Calculated properties

ordered YSc0.5In0.5N2 (R-3m, No. 166) by r²SCAN (remark: doubtful: it includes the strain energy of another functional's geometry) => enthalpy of formation -1.52 eV atom⁻¹
macedonite (PbTiO3) by GGA-PBE (remark: doubtful: it includes the strain energy of another functional's geometry) => enthalpy of formation -2.29 eV atom⁻¹; vs measured: formation enthalpy = -1194 kJ/mol (298 K, Kubaschewski's thermochemical tables)
Cd2ZnGe (F-43m, No. 216) by PET-OMat-S (machine-learned potential) => enthalpy of formation 0.17 eV atom⁻¹
NbSiC2 (P-4m2) by LDA => enthalpy of formation 0.25 eV atom⁻¹